{"formula": "trigonal GeSbScSe5Sn", "sg": "P3m1", "case": "+2% (0001) biaxial strain", "xc": "rVV10", "m_e* [m_0]": 0.32}
{"formula": "orthorhombic ordered PbS0.2Se0.8", "sg": "Immm", "case": "under uniaxial strain of +3.6% in the [001] direction", "xc": "PBE", "remark": "doubtful: the gap is so narrow that the bands may be inverted", "m_e* [m_0]": 0.14}
{"formula": "delafossite CuO2Sc", "sg": "R-3m", "case": "shear strain of +0.75% between the [11-20] and [1-100] directions", "xc": "PBEsol", "remark": "doubtful", "m_e* [m_0]": 0.65}
{"formula": "cubic Hf2LaNaO6", "sg": "Fm-3m", "xc": "LDA", "remark": "doubtful", "m_e* [m_0]": 2.41}
{"formula": "gamma-AlHO2", "sg": "Cmc2_1", "case": "+0.8% (010) biaxial strain", "xc": "LDA", "m_e* [m_0]": 0.42}
{"formula": "monoclinic ordered Mg0.5Cd0.25Zn0.25O", "sg": "Pm", "xc": "WC", "m_e* [m_0]": 0.24}
{"formula": "In3AlO6", "sg": "R3", "case": "-1.6% uniaxial strain along [0001]", "xc": "PBE", "m_e* [m_0]": 0.20}
{"formula": "trigonal ordered Ga0.5Al0.5As0.5Sb0.5", "sg": "P3m1", "case": "+2% (0001) biaxial strain", "xc": "rev-vdW-DF2", "remark": "doubtful: the gap is so narrow that the bands may be inverted", "m_e* [m_0]": 0.17}
{"formula": "cubic BaCl2", "sg": "Fm-3m", "case": "+1.5% [001] uniaxial strain, lateral dimensions fixed", "xc": "LDA", "remark": "doubtful", "m_e* [m_0]": 0.39}
{"formula": "rock-salt AgCl", "sg": "Fm-3m", "xc": "GFN1-xTB (tight binding)", "m_e* [m_0]": 0.74, "measured": "electron mass = 0.302 m_e"}
{"formula": "ordered W0.5Mo0.5S2", "case": "two-dimensional crystal", "xc": "PBEsol", "m_e* [m_0]": 0.42}
{"formula": "orthorhombic ClO4PSn2", "sg": "Ama2", "case": "+1.6% (001) biaxial strain", "xc": "PBE", "m_e* [m_0]": 0.58}